Computed values

formula & space group & method & remark & result & expt. \\
\hline
Cd2B2O5 & P-1 & r2SCANh & - & computed minimum direct band gap 4.11 eV; ρ 5.18 g cm⁻³; energy relative to the most stable decomposition products -5 meV/atom & - \\
RuFeTi2 & #225 & r2SCAN & - & ρ 7.71 g cm⁻³; energy relative to the most stable decomposition products 21 meV/atom; cohesive energy Ec 5.60 eV/atom; D(EF) 0.21 per eV per atom & - \\
InAuHf & #216 & PBEsol & - & magnetic moment per atom 0.0 μB/atom & - \\
Ru2Cs3O8 & #166 & r2SCAN & the magnetic order is undecided & largest atomic magnetic moment 0.59 Bohr magnetons; magnetization 0.13 T; magnitude of the spin polarisation P at the Fermi energy 100 %; energy advantage of parallel spin alignment over the best alternative arrangement 0.0 meV per magnetic atom & - \\
MnCu3K4F12 & #131 & r2SCAN & - & transport spin polarization for the optimal current direction 0.0 %; largest altermagnetic band splitting 0.00 eV; average altermagnetic spin splitting 0.000 eV; energy by which the lowest altermagnetic ordering is favored over its best non-AM competitor -6.5 meV per magnetic atom & - \\
BaFe6N2 & Fd-3m & the learned potential PET-OMATPES, at its own relaxed structure and not DFT's & - & MLIP-relaxed volume 15.69 Å³ per atom; ML-potential energy of formation for structures optimised with the same potential 0.097 eV/atom; machine-learned force field energy above the hull of competing phases at MLFF-optimised geometries 341 meV/atom & - \\
Ni2Fe4Ba3As6 & #12 & r2SCAN & - & ρ 6.39 g cm⁻³; energy relative to the most stable decomposition products 4 meV/atom; cohesive energy Ec 4.12 eV/atom; D(EF) 0.37 per eV per atom & - \\
Zn2Fe3Ge & #191 & r2SCAN & - & largest atomic magnetic moment 2.37 Bohr magnetons; magnetization 0.82 T; magnitude of the spin polarisation P at the Fermi energy 31 %; energy advantage of parallel spin alignment over the best alternative arrangement 41.3 meV per magnetic atom & - \\
ZrCaTeO6 & #150 & HSE06 & - & computed energy band gap 5.1 eV & - \\
In4Ba5Te4S7 & #44 & HSE06 & - & computed minimum direct band gap 2.05 eV & band gap = 2.13 eV (optical absorption edge) \\
CdSmRbTe3 & #63 & PBE & 4f levels left out & computed minimum direct band gap 1.49 eV & - \\
Co3MnB4 & #25 & r2SCAN & - & ρ 7.26 g cm⁻³; cohesive energy Ec 5.55 eV/atom; D(EF) 0.557 per eV per atom & - \\
TiCu2Zn3 & P-3m1 & r2SCAN & - & magnetic moment per atom 0.0 μB/atom & - \\
lithium beryllium phosphate & #33 & GW (G₀W₀@r2SCAN) & - & computed energy band gap 9.9 eV & - \\
In3Zn2CuLu3 & #189 & r2SCAN & - & formation energy -0.5 eV/atom & - \\
Ba(OH)2·H2O & #6 & r2SCAN+rVV10 & - & energy relative to the most stable decomposition products 35 meV/atom; cohesive energy Ec 4.14 eV/atom & - \\
CuInS2 & P3m1 & r2SCAN+rVV10 & - & ρ 5.28 g cm⁻³; cohesive energy Ec 3.78 eV/atom & CuInS2 (chalcopyrite, I-42d): density = 4.75 g/cm³ \\
lead iron tantalate & #12 & r2SCAN+U & - & formation energy -2.1 eV/atom & - \\
InTl3Cl4 & #160 & r2SCAN+rVV10 & - & magnetic moment per atom 0.0 μB/atom & - \\
NiLa & #63 & PBE & - & mean atomic volume 23 Å³ per atom & - \\
chalcopyrite MgSiP2 & I-42d & HSE06 & - & computed minimum direct band gap 1.99 eV; ρ 2.28 g cm⁻³; energy relative to the most stable decomposition products -68 meV/atom & band gap = 2.34 eV (chalcopyrite, UV-vis-NIR transmittance), density = 2.29 g/cm³ (chalcopyrite, from lattice constants) \\
Ni4TiAs2 & #136 & r2SCAN & - & mean atomic volume 13 Å³ per atom & - \\
spinel mercury chromite & - & r2SCAN+rVV10 & - & mean atomic volume 12 Å³ per atom & volume = 11.53 Å³/atom (293 K, diffraction) \\
nickel dioxide & #62 & r2SCAN & - & formation energy -0.8 eV/atom & - \\